DFT results

β-Sn, (110)-plane biaxial strain: -2% by PET-OMAD-S (machine-learned potential) => volume 26.3 Å³/atom [observed: unstrained Sn (I41/amd): volume = 27.05 Å³/atom (diffraction)]
Ti2Ni3 in C2/m by MACE-MPA-0 (machine-learned potential) => volume 12.8 Å³/atom
Mg2PSb3 in Cmc21 by N12 => volume 30.2 Å³/atom
In4Se3 in R-3m by PET-MAD-S 1.6 (machine-learned potential) => volume 26.2 Å³/atom
orthorhombic Mg2AsN3 in Cmc21, #36 by DFT (r2SCAN) => volume 12.0 Å³/atom
Cd2MgS2Te in P3m1 by DFT (r2SCAN) => volume 27.6 Å³/atom
orthorhombic sodium zinc chloride (NaZnCl3) in Cmc21, #36 by HSE06+D3(BJ) => volume 23.9 Å³/atom
tetragonal intermetallic Hf4Nb3 in I4/mmm, #139 by r²SCAN+SOC => volume 20.3 Å³/atom
monoclinic zirconium molybdenum oxide (ZrMo2O8) in C2/m, #12 by r²SCAN+D3(BJ) => volume 14.6 Å³/atom [observed: ZrMo2O8 (C2/c): volume = 13.00 Å³/atom (diffraction)]
Sc2AsTe in R-3m by PET-MAD-S 1.6 (machine-learned potential) => volume 22.9 Å³/atom
hexagonal intermetallic ReIn in P6/mmm, #191 by HISS => volume 20.1 Å³/atom
tetragonal HfZrGe2O8 in I-4m2, #119, (100)-plane biaxial strain: -0.8% by DFT (PBEsol) => volume 11.5 Å³/atom
CaAl2O4 in P21/m, +2.4% uniaxial strain along [100] by DFT (PBEsol) => volume 10.5 Å³/atom [observed: unstrained CaAl2O4 (P21/c): volume = 12.76 Å³/atom (diffraction)]
triclinic cesium bromide (CsBr3) in P-1, #2 by hybrid DFT (HSE06) => volume 50.3 Å³/atom
AgInAt4 in I-4 by r²SCAN+SOC => volume 46.3 Å³/atom
ScTiMn4 in F-43m by DFT (r2SCAN) (remark: doubtful) => volume 13.5 Å³/atom
orthorhombic Lu2S2BrI in Pmm2, #25 by DFT (LDA) => volume 28.0 Å³/atom
L12 Pt3Ga by PET-MAD-S 1.6 (machine-learned potential) => volume 14.9 Å³/atom [observed: Pt3Ga (P4/mbm): volume = 14.76 Å³/atom (diffraction)]
Zn2In2O5 in R3m by DFT (r2SCAN) => volume 12.9 Å³/atom
monoclinic barium copper nickel oxide (Ba2CuNiO4) in C2/m, #12, (001)-plane biaxial strain: -2% by hybrid DFT (HSE06) => volume 15.6 Å³/atom
argutite (GeO2) by vdW-DF3-opt1 => volume 9.5 Å³/atom [observed: volume = 9.22 Å³/atom (diffraction)]
tetragonal intermetallic WMoSn in I4/mmm, #139, (001)-plane biaxial strain: -1% by HSE12s => volume 18.2 Å³/atom
Rb2TlRhF6 in Fm-3m by MS1 => volume 19.4 Å³/atom
BaNaN in I4mm by OFR2 => volume 19.8 Å³/atom
cubic intermetallic ScNbRuFe in F-43m, #216 by DFT (r2SCAN) => volume 15.2 Å³/atom
SrGaAlTe4 in P4/nbm by MS-PBEl => volume 34.6 Å³/atom
triclinic intermetallic Ti2Ta2Cr in P-1, #2 by optPBE-vdW => volume 16.4 Å³/atom
trigonal rubidium magnesium indium bromide (RbMgInBr6) in P312, #149 by PET-OMAD-S (machine-learned potential) => volume 35.0 Å³/atom
tetragonal aluminum lanthanum ruthenium germanide (AlLaRu2Ge2) in P4mm, #99 by r²SCAN+rVV10 => volume 19.5 Å³/atom
rhombohedral intermetallic Ta2Ti3Ir in R-3m, #166 by SevenNet-0 (machine-learned potential) => volume 17.1 Å³/atom
Ag2ZnIn in R3m by DFT (PBEsol) => volume 18.8 Å³/atom
tetragonal intermetallic AgAl in P4mm, #99 by DFT (PBEsol) => volume 16.2 Å³/atom [observed: AgAl (R-3m): volume = 17.18 Å³/atom (diffraction)]